PET-OMat-S+D3(BJ) (machine-learned potential) gives Cl4 Cs1 Lu1 (space group P42/nmc) a cell volume per atom of 38.9 Å^3/atom.

DFT-PBE gives ordered Ge0.25Si0.75O2 (space group C2/m) ((100) in-plane biaxial strain of -0.5%) a cell volume per atom of 8.4 Å^3/atom.

PET-OMAD-S (machine-learned potential) predicts that delta-MoN (space group P63mc) (-1.5% biaxial strain in the (0001) plane) has a cell volume per atom of 9.6 Å^3/atom. Experimentally, unstrained MoN (P63mc) has a volume of 10.01 Å³/atom (diffraction).

DFT-PBEsol predicts that N3 Nb1 Ta2 (space group Imm2) (uniaxially strained by -0.75% along [010]) has a cell volume per atom of 10.6 Å^3/atom.

DFT-PBE gives Al1 As3 Ga2 (space group P3m1) a cell volume per atom of 23.7 Å^3/atom.

DFT-r2SCAN predicts that Ag2Nb3S6Te (space group Amm2) (-1.5% biaxial strain in the (001) plane) has a cell volume per atom of 19.3 Å^3/atom.

EAM (force field) gives PtCuAl2 (space group P2/m) (-1.5% biaxial strain in the (001) plane) (remark: doubtful: it relaxed to a cell whose proportions differ from the given one's by over 8%) a cell volume per atom of 14.1 Å^3/atom.

DFT-PBEsol gives As3 B1 Ga1 In1 (space group P3m1) a cell volume per atom of 21.3 Å^3/atom.

DFT-PBE gives Ag3 C1 Sc1 (space group Pm-3m) a cell volume per atom of 16.7 Å^3/atom.

rVV10 predicts that TaWO4 (space group P-6m2) (+0.75% biaxial strain in the (0001) plane) has a cell volume per atom of 12.3 Å^3/atom.

PBE+U predicts that Gd3 Ni4 Si4 (space group Immm) has a cell volume per atom of 16.4 Å^3/atom.

SevenNet-l3i5 (machine-learned potential) gives C1 Si1 (space group R-3m) (uniaxially strained by -0.8% along [11-20]) a cell volume per atom of 11.3 Å^3/atom. When unstrained C1 Si1 (R3m) is measured, the volume is 10.33 Å³/atom (diffraction).